Computed values

AM05 run on LiZn2GaS4 (I-42m), Al substituting for Zn, 1 in 8 finished: calculated widest gap near the Fermi level = 2.610 eV, calculated gap between filled and empty levels = 0.000 eV
HSE06 run on CuGd2RbS4 (Cmcm, #63) finished: calculated widest gap near the Fermi level = 1.797 eV, calculated gap between filled and empty levels = 1.797 eV, largest spin moment on one atom = 7.011 μB
HSE06 run on V2OF4 (P-1), neutral O vacancy, 28-atom cell finished: calculated widest gap near the Fermi level = 2.355 eV, calculated gap between filled and empty levels = 2.355 eV, net spin moment of the cell = 18 μB, largest spin moment on one atom = 2.378 μB
revPBE0 run on ordered Sn0.0625Ge0.875Si0.0625 (R3m, #160) finished: calculated widest gap near the Fermi level = 0.886 eV, calculated gap between filled and empty levels = 0.886 eV
HSE06 run on brownmillerite-type Al2Ca2O5, zinc on the aluminum site (6-fold site), 1 in 8 finished: calculated widest gap near the Fermi level = 5.180 eV, calculated gap between filled and empty levels = 0.000 eV
HISS run on HfAg2Rb2S4 (C222, #21) finished: calculated widest gap near the Fermi level = 3.207 eV, calculated gap between filled and empty levels = 3.207 eV
HSE06 run on langasite Ba3Fe3Si2TaO14, neutral silicon interstitial, 46-atom cell (remark: not the ground state; doubtful: the result may owe much to the strain of another method's geometry) finished: calculated widest gap near the Fermi level = 0.873 eV, calculated gap between filled and empty levels = 0.667 eV
HSE06 run on wurtzite GaP (P63mc), Se substituting for Ga, 4.17% Se finished: calculated widest gap near the Fermi level = 0.601 eV, calculated gap between filled and empty levels = 0.000 eV, net spin moment of the cell = 1 μB, largest spin moment on one atom = 0.207 μB [measured: GaP (wurtzite, P63mc): band gap = 2.13 eV (nanostructure, 4 K)]
HSE06 run on Ag2ZnI4 (Pmn21), Ga substituting for Zn, 1 in 4 finished: calculated widest gap near the Fermi level = 1.399 eV, calculated gap between filled and empty levels = 0.793 eV, net spin moment of the cell = 1 μB, largest spin moment on one atom = 0.288 μB
HSE06 run on BaAg2F8 (I422) finished: calculated widest gap near the Fermi level = 3.995 eV, calculated gap between filled and empty levels = 3.995 eV
HSE06 run on Nb2Cu3O8 (P-1, #2) (remark: not the ground state; doubtful) finished: calculated widest gap near the Fermi level = 2.868 eV [measured: Nb2Cu3O8 (P-1): band gap = 2.5 eV (film, 145 nm, 295 K, UV-vis absorption edge)]
DD-RSH-CAM run on wurtzite ZnS, selenium on the zinc site, 1 in 18 finished: calculated widest gap near the Fermi level = 2.779 eV, calculated gap between filled and empty levels = 2.779 eV [measured: undoped ZnS (2H, P63mc): band gap = 3.91 eV (2 K, gap at Gamma)]
r²SCAN run on ordered In0.5Al0.5P0.5As0.5 (P-4m2, #115), cadmium on the aluminum site, 6.25% Cd finished: calculated widest gap near the Fermi level = 1.544 eV, calculated gap between filled and empty levels = 0.000 eV
DSH run on AlScO3 perovskite, strontium on the scandium site, 1 in 8 (remark: doubtful: the k-mesh, or the interpolation on it, may be too coarse) finished: calculated widest gap near the Fermi level = 6.523 eV, calculated gap between filled and empty levels = 0.990 eV
HISS run on C-type Gd2O3 finished: calculated widest gap near the Fermi level = 5.794 eV, calculated gap between filled and empty levels = 5.794 eV, largest spin moment on one atom = 6.929 μB [measured: band gap = 5.2 eV]
HSE06 run on WZnO4 (P2/c, #13), sulfur on the oxygen site (2-fold site), 1 in 16 (remark: doubtful: it relaxed to a cell whose proportions differ from the given one's by over 8%) finished: calculated widest gap near the Fermi level = 3.994 eV, calculated gap between filled and empty levels = 3.994 eV
PBEsol run on Bi6Ca4O13 (Pm, #6), potassium on the calcium site, 1 in 8 finished: calculated widest gap near the Fermi level = 1.622 eV, calculated gap between filled and empty levels = 0.235 eV [measured: undoped Bi6Ca4O13 (Amm2): band gap = 2.82 eV (powder, diffuse reflectance)]
HSE06 run on ordered Zr0.5Ti0.5GeO4 (Cm, #8), neutral oxygen monovacancy (site 2 of 8), 36-atom cell finished: calculated widest gap near the Fermi level = 3.122 eV, calculated gap between filled and empty levels = 3.122 eV
HSE06 run on PtS (P4_2/mmc, #131), cadmium on the platinum site, 1 in 16 finished: calculated widest gap near the Fermi level = 1.387 eV, calculated gap between filled and empty levels = 1.387 eV [measured: undoped PtS (P42/mmc): optical gap = 0.8 eV (300 K, direct)]
TASK run on Si4C (C2, #5), arsenic on the carbon site, 1 in 8 finished: calculated widest gap near the Fermi level = 0.871 eV, calculated gap between filled and empty levels = 0.000 eV [measured: Si0.8C0.2 (alloy, amorphous): band gap = 2.0 eV (film, plasma-deposited from SiH4 and C2H4)]
RS-DDH run on Sr2Ca2SbBiO (I4mm), P substituting for Bi, 1 in 5 finished: calculated widest gap near the Fermi level = 1.475 eV, calculated gap between filled and empty levels = 1.475 eV
RS-DDH run on ordered Mg0.375Cd0.25Zn0.375O (Cm, #8), neutral zinc monovacancy (site 2 of 3), 32-atom cell finished: calculated widest gap near the Fermi level = 1.551 eV, calculated gap between filled and empty levels = 0.866 eV, net spin moment of the cell = 2 μB, largest spin moment on one atom = 0.476 μB
HSE06+D3(BJ) run on GaAlSeS (P-3m1), neutral Ga-on-Al antisite, 32-atom cell finished: calculated widest gap near the Fermi level = 1.951 eV, calculated gap between filled and empty levels = 1.951 eV
BEEF-vdW run on cubic TiSrO3 (Pm-3m, #221) finished: calculated widest gap near the Fermi level = 1.821 eV, calculated gap between filled and empty levels = 1.821 eV [measured: band gap = 3.2 eV (powder, photoelectrochemical photocurrent spectrum)]
HSE06 run on LiVSe2 (R3m), Fe substituting for V, 1 in 7 (remark: doubtful) finished: calculated widest gap near the Fermi level = 1.337 eV, calculated gap between filled and empty levels = 1.337 eV, net spin moment of the cell = 5 μB, largest spin moment on one atom = 3.782 μB
LDA run on CuAlTe2 (I-42d), Ta substituting for Al, 1 in 8 (remark: doubtful) finished: calculated widest gap near the Fermi level = 0.498 eV [measured: undoped CuAlTe2 (I-42d): band gap = 2.06 eV]
r²SCAN run on MoO3-II (P21/m) finished: calculated widest gap near the Fermi level = 2.329 eV, calculated gap between filled and empty levels = 2.329 eV [measured: MoO3 (orthorhombic alpha-MoO3, Pnma): band gap = 3.2 eV]
PBEsol run on Na2NiO2 (Cmc21), neutral O vacancy (6-fold site), 30-atom cell finished: calculated widest gap near the Fermi level = 0.577 eV, calculated gap between filled and empty levels = 0.577 eV
DD-r²SCANH run on LaFAt2 (R3m, #160), chlorine on the astatine site (site 1 of 2), 1 in 14 finished: calculated widest gap near the Fermi level = 3.869 eV, calculated gap between filled and empty levels = 3.869 eV
HSE06+D3(BJ) run on ordered HfS0.75Se1.25 (P3m1, #156), phosphorus on the selenium site (site 4 of 5), 1 in 20 (remark: doubtful: a missing or small moment may come from starting with too little spin, or none) finished: calculated widest gap near the Fermi level = 0.775 eV, calculated gap between filled and empty levels = 0.000 eV, net spin moment of the cell = 0.000 μB, largest spin moment on one atom = 0.000 μB
HSE06 run on Tl3SeI (P63/mmc), neutral I vacancy, 30-atom cell finished: calculated widest gap near the Fermi level = 1.484 eV, calculated gap between filled and empty levels = 0.000 eV
N12 run on HgCa2I4 (R-3m, #166), zinc on the mercury site, 1 in 4 finished: calculated widest gap near the Fermi level = 2.022 eV, calculated gap between filled and empty levels = 2.022 eV